Computed values

formula  space group  case  functional  theoretical Eg [eV]  experiment
VSc₃O₄Br₄  Fmm2  -  HSE06+D3(BJ)  3.07  -
TaMo2  P4/mmm  -  HSE06  0.00  -
Rh₅Ru  P2/m  -  AM05  0.00  -
Mg2CdHgSe4  I-42m  -  DD-RSH-CAM  2.41  -
pyrite-type silicon dioxide  Pa3̄  at 3 GPa  HSE06  6.79  SiO2 (phase not stated) at ambient pressure: band gap = 9.0 eV (300 K)
BiGaCdTe₂Se₂  C2  -  HSE06  0.00  -
Mo3WO12  Cm  +1.2% biaxial strain in the (001) plane  vdW-DF  1.21  -
WTi₃N₂  Imm2  -  mBEEF  0.00  -
Zn₃CdSSe₃  P3m1  -  DD-RSH-CAM  2.37  -
RuZrS  F4̄3m  -  WC  0.00  -
KRb₃I₄  Cmmm  -3% biaxial strain in the (001) plane  HSE06  4.86  -
InBPSb  R3m  -0.5% uniaxial strain along [0001]  r2SCAN  0.71  -
Hf₃S₅Se  Cm  -  rev-vdW-DF2  0.97  Hf3S5Se (alloy, P-3m1): band gap = 1.73 eV (300 K, optical absorption edge)
Cd₃SSe₂  P3m1  -  SCAN  0.99  -
NaInSiO4  I-4  -  SCAN0  5.52  -
ZnHg4Te5  R3m  -  HSE06  0.19  -
GaAgSTe  I2₁2₁2₁  -  optB88-vdW  0.44  -
Cs3RbBr4  Cmmm  +3% uniaxial strain along [001]  HSE06  5.39  -
ZrHfCa₂O₆  C2/m  -  LDA  2.88  -
CdCu₄Sc  F4̄3m  +2.4% biaxial strain in the (110) plane, other dimensions held  HSE06  0.00  -
Pt₅S₃Se₅Te₂  P3m1  -2% biaxial strain in the (0001) plane  HSEsol  0.00  -
SnZn₂SrSi  I4mm  on the lattice of SrZn2GaSi  HSE06  0.00  -
Al₃Pd₂Sc  P6/mmm  -  AM05  0.00  -
Mg5S4Te  I-4m2  -  r2SCAN  2.24  -
Ag3PS2Te2  C2  -  HISS  1.93  -
In₂H₂O₂SeS  Pm  -  PBE0  2.64  -
Hg₂Cd₃Se₂Te₃  R3m  -  r2SCAN  0.00  -
GaSiCN  P3m1  -  DD-RSH-CAM  4.43  -
Al₆AgBa  P4/mmm  -  HISS+SOC  0.00  -
lithium zinc iodide (Li₂ZnI₄)  Cmmm  -  HISS+SOC  2.94  -
TiAg2Sb  P4/mmm  on the lattice of TiCu2Sb  LDA  0.00  -
In₄SiGeS₂Te₄  Amm2  -  PBEsol  0.00  -